Simulation summary

Formula, Space group, Case, Functional, Remark, Result, observed
triclinic C28H12F4N4O2S2, P-1, at 4 GPa, r2SCAN+D4, -, cell volume per atom 9.3 A^3/atom, "C28H12F4N4O2S2 (P-1) at ambient pressure: volume = 11.58 Å³/atom (298 K, diffraction)"
rhombohedral SrCaLa2CoTe2O12, R3, -, MACE-MPA-0 (machine-learned potential), -, frequency of the lowest Γ-point optical mode (negative values denote imaginary frequencies) 87.35 cm-1, -
hcp Zn, P63/mmc, -, BLYP, -, N(E) within ~0.2 eV of EF 0.189 states/eV per atom; Fermi-surface average of vF 14.29 10⁵ m/s, -
Co2NiIr2Al5, P1, P1 order, PBEsol, -, ΔEf -0.74 eV per atom, -
EuNi2Ga, P63/mmc, -, r2SCAN, -, bulk modulus B 73 GPa, -
orthorhombic ReNb2WSe8, Pmm2, -, HSE06+D3(BJ), doubtful: it includes the strain energy of another functional's geometry, ΔEf -0.78 eV per atom, -
tetragonal Hf5Pt3, P4/mmm, -, PBEsol, -, N(E) within ~0.2 eV of EF 0.664 states/eV per atom, -
monoclinic FeV2S6, C2/m, -, rev-vdW-DF2, -, ⟨d⟩ from the Fe site to its 6 NNs 2.294 Å, -
hexagonal Ti3Cu2Ga3, P-62m, -, MACE-MPA-0 (machine-learned potential), -, ΔEf -0.28 eV per atom, -
FePdSb, P4/nmm, spins up-up-down-down, HSE06, -, N(E) within ~0.4 eV of EF 0.386 states/eV per atom; largest single-site spin moment (m_max) 3.164 Bohr magnetons, -
MgLaNi2Ga2, P-3m1, -, r2SCAN, -, cell volume per atom 18.0 A^3/atom, -
orthorhombic HMnOBr, Cmc21, -, evGW@r2SCAN, -, theoretical VBM–CBM gap 5.10 eV, -